{"formula": "LiTiO(AsO4)", "sg": "C2/c", "xc": "HSE06+D3", "volume per atom [Å^3/atom]": 11}
{"formula": "Ba4Bi2Cd2O10(O2)", "sg": "Amm2, orthorhombic", "xc": "r²SCAN+rVV10", "volume per atom [Å^3/atom]": 16}
{"formula": "ScW2C3", "sg": "R-3m", "xc": "r²SCAN", "volume per atom [Å^3/atom]": 11}
{"formula": "BaZnSi", "sg": "P4/nmm, tetragonal", "xc": "rev-vdW-DF2", "volume per atom [Å^3/atom]": 25, "experiment": "BaZnSi (P63/mmc): volume 26.90 Å³/atom (diffraction)"}
{"formula": "MgZn3Sb4", "sg": "Pc, monoclinic", "xc": "r²SCAN+rVV10", "volume per atom [Å^3/atom]": 25}
{"formula": "Mo2S", "sg": "P4/nmm", "xc": "r²SCAN", "volume per atom [Å^3/atom]": 17}
{"formula": "Ta5VRe4", "sg": "P4/mmm, tetragonal", "xc": "GGA-PBEsol", "volume per atom [Å^3/atom]": 16}
{"formula": "RbCrTiV2O8", "sg": "Cm, monoclinic", "xc": "r²SCAN+U", "volume per atom [Å^3/atom]": 14}
{"formula": "L12 VRh3", "xc": "r²SCAN", "volume per atom [Å^3/atom]": 13, "experiment": "volume 13.55 Å³/atom (diffraction)"}
{"formula": "MgPt2O4", "sg": "I41/a, tetragonal", "xc": "r²SCAN", "volume per atom [Å^3/atom]": 11}
{"formula": "LiPdGa2", "sg": "Fm-3m, cubic", "xc": "r²SCAN", "volume per atom [Å^3/atom]": 14, "experiment": "volume 13.87 Å³/atom (diffraction)"}
{"formula": "Ag2ZnGa", "sg": "Pmm2", "xc": "r²SCAN+rVV10", "volume per atom [Å^3/atom]": 16}
{"formula": "Fe6Si6H", "sg": "P3, trigonal", "xc": "r²SCAN", "volume per atom [Å^3/atom]": 10}
{"formula": "ZnGa2SnN4", "sg": "Pc", "xc": "HSE", "volume per atom [Å^3/atom]": 12}
{"formula": "Ni6CrO8", "sg": "Cmmm, orthorhombic", "xc": "r²SCAN+U+rVV10", "volume per atom [Å^3/atom]": 9}
{"formula": "CdAl2GeP4", "sg": "I-42m", "xc": "r²SCAN", "volume per atom [Å^3/atom]": 21}
{"formula": "GeSbSe", "sg": "Pnna, orthorhombic", "xc": "HSE06+D3", "volume per atom [Å^3/atom]": 28}
{"formula": "Ca2MgPd6", "sg": "Fm-3m, cubic", "xc": "r²SCAN", "volume per atom [Å^3/atom]": 19}
{"formula": "HfZrCu2", "sg": "P1, triclinic", "xc": "r²SCAN", "volume per atom [Å^3/atom]": 17}
{"formula": "Li2VF6", "sg": "R-3, rhombohedral", "xc": "r²SCAN+U+rVV10", "volume per atom [Å^3/atom]": 11}
{"formula": "ScZrVB6", "sg": "P-6m2, hexagonal", "xc": "r²SCAN", "volume per atom [Å^3/atom]": 9}
{"formula": "CaBe2Sb2", "sg": "C2/m, monoclinic", "xc": "HSE", "volume per atom [Å^3/atom]": 22}
{"formula": "RbBiSb", "sg": "C2/m", "xc": "r²SCAN", "volume per atom [Å^3/atom]": 43}
{"formula": "Be4Sb2SiTe3", "sg": "I-4m2, tetragonal", "xc": "r²SCAN", "volume per atom [Å^3/atom]": 23}